Calculated properties

Calculations on Ge7Si3 [R3m] (+4.5% uniaxial strain along [0001], other dimensions held) with GFN1-xTB (tight binding) (remark: doubtful: the gap is so narrow that the bands may be crossed or inverted) yield a computed minimum direct band gap of 0.189 eV.
With GLLB-SC, we obtain for ZnCd3Te2Se2 [Amm2] a hole effective mass m_h* harmonically averaged over directions of 0.205 mₑ.
With GGA-PBEsol, we obtain for NbVCN [R3m] a computed E_g of 0.00 eV.
Calculations on ZnMg2O3 [I4/mmm] (biaxially strained by -0.75% in the (001) plane) with GGA-PBEsol yield an energy relative to the unstrained structure of 1.163 meV/atom and an average in-plane normal stress (+ tensile, − compressive) of -2.393 GPa.
Calculations on YScGaN3 [P3m1] with r²SCAN yield a mean atomic volume of 11.8 Å³ per atom.
Calculations on InCuO2 [P3m1] with r²SCAN yield a density of states within about 0.2 eV of the Fermi energy of 0.427 states/eV per atom and an average v_F of 1.904 10⁵ m/s.
Calculations on Ge2Si3 [C2/m] (biaxially strained by +1.2% in the (001) plane) with GGA-PBEsol yield a maximum first-shell Si–neighbour separation r_max of 2.421 Å and a strain component in the direction normal to (001) of -0.878 %.
Calculations on Al6Cu3IrRu4 [Amm2] (+4.5% [001]/[010] shear strain) with GGA-PBEsol yield a density of states within about 0.4 eV of the Fermi energy of 0.502 states/eV per atom, an energy relative to the unstrained structure of 4.605 meV/atom and a σ_shear of 2.438 GPa.
Calculations on Al2B4N3P3 [P3m1] with rev-vdW-DF2 yield a lattice parameter a of 3.010 Å, a lattice parameter c of 18.30 Å, a mass density of 2.684 g/cm³ and an average nearest-neighbor distance of 1.824 Å.
Calculations on a sheet of WTe2 with GGA-PBEsol yield a VBM depth below vacuum of 4.70 eV.
Calculations on Cr3Si-type Mo3Si with GGA-PBE yield a lattice parameter a of 4.903 Å, a mass density of 8.901 g/cm³, an average nearest-neighbor distance of 2.524 Å, a min. Mo–1NN distance of 2.452 Å and a maximum first-shell Mo–neighbour separation r_max of 3.003 Å. In experiments on it, a = 4.89 Å and the density is 8.97 g/cm³ (A15, X-ray).
Calculations on ScCu3In2O6 [C2/m] with GGA-PBEsol yield an enthalpy of formation of -1.59 eV/atom.
With PBE+D3(BJ), we obtain for W2SSe3 [P3m1] (uniaxially strained by -0.5% along [1-100]) a hole effective mass m_h* harmonically averaged over directions of 0.794 mₑ, an energy relative to the unstrained structure of 0.333 meV/atom and a σ (uniaxial, tension positive) of -1.039 GPa.
Calculations on Ge3Si3N8 [Imm2] (uniaxially strained by -3% along [100]) with GGA-PBE yield a computed minimum direct band gap of 2.278 eV.
With LDA, we obtain for B2TaNbO8 [I-4m2] (uniaxially strained by +1% along [110]) a lattice parameter a of 6.191 Å, a lattice parameter c of 5.448 Å, a mass density of 6.735 g/cm³, an average nearest-neighbor distance of 1.557 Å, a min. O–1NN distance of 1.461 Å and a maximum first-shell O–neighbour separation r_max of 1.463 Å.
With MACE-MPA-0 (machine-learned potential), we obtain for InLiSeTe [P3m1] an enthalpy of formation of -0.66 eV/atom.
With r²SCAN, we obtain for ZnMgSi4O10 [Amm2] a minimum optical phonon frequency ω_min at the Γ point (imaginary modes negative) of 125.0 1/cm.
Calculations on Sn2Ni5Pd [Pmm2] (in the PdAg5Sn2 lattice) with GGA-PBE yield an average nearest-neighbor distance of 2.599 Å and a mean bond length between the Ni site and its 12 nearest neighbours of 2.958 Å.
Calculations on GeSi3O8 [Cmmm] (+1.6% (001) biaxial strain, out-of-plane dimension fixed) with HSE06@PBE yield a computed minimum direct band gap of 5.551 eV.
Calculations on cuprite (Cu2O) (+2.4% (001) biaxial strain, out-of-plane dimension fixed) with GW (G0W0@PBE) yield a computed E_g of 1.25 eV. When unstrained Cu2O (Pn-3m) is measured, the band gap is 2.0 eV (0 K).
Calculations on AlKF4 [I-4m2] with PET-MAD-S 1.6 (machine-learned potential) yield an elastic stiffness constant C44 of 8.95 GPa.
With PET-OMAD-S (machine-learned potential), we obtain for Nb2TiN3 [P-3m1] a mean atomic volume of 10.1 Å³ per atom.
With GGA-PBE, we obtain for a sheet of Ta2NiSe5 (+4.5% biaxial strain in its plane) an EA of 4.92 eV.
Calculations on beta-CuCl (+1.6% axial strain along [1-100] at fixed cross-section) with GGA-PBE yield an average nearest-neighbor distance of 2.348 Å, a min. Cu–1NN distance of 2.348 Å and a maximum first-shell Cu–neighbour separation r_max of 2.368 Å.
With PBE+U, we obtain for SnCo2MgO6 [Amm2] a lattice parameter a of 3.186 Å, a cell length b of 7.489 Å and a lattice parameter c of 9.685 Å.
Calculations on Al4Ir2Ru2Mo [P3m1] with PET-OMat-S (machine-learned potential) yield a mean atomic volume of 17.1 Å³ per atom.
Calculations on In4Ga3Sb7 [R3m] with PET-OMat-S (machine-learned potential) yield a mean atomic volume of 33.8 Å³ per atom.
With GGA-PBEsol, we obtain for Cu2ZnGeTe4 [I-42m] an isotropic shear modulus μ (Hill approximation) of 23.98 GPa, an aggregate Young's modulus Y (VRH) of 62.98 GPa, an elastic stiffness constant C11 of 77.14 GPa, an elastic stiffness constant C12 of 44.96 GPa, an elastic stiffness constant C13 of 46.15 GPa and an elastic stiffness constant C33 of 75.92 GPa.
Calculations on Sc2Mn3O8 [Cmce] with PBE+U yield a mean atomic volume of 11.6 Å³ per atom.
With GGA-PBE, we obtain for AlInTe3 [P63/mmc] a mean atomic volume of 32.5 Å³ per atom.
Calculations on Hg3Cd3S5Se [P3m1] with Stillinger-Weber (force field) yield an isotropic shear modulus μ (Hill approximation) of 30.35 GPa, an aggregate Young's modulus Y (VRH) of 78.42 GPa, an elastic stiffness constant C11 of 106.2 GPa, an elastic stiffness constant C12 of 43.25 GPa, an elastic stiffness constant C13 of 39.14 GPa and an elastic stiffness constant C33 of 110.1 GPa.
With GGA-PBEsol, we obtain for VMn2Si [Fm-3m] an enthalpy of formation of -0.59 eV/atom.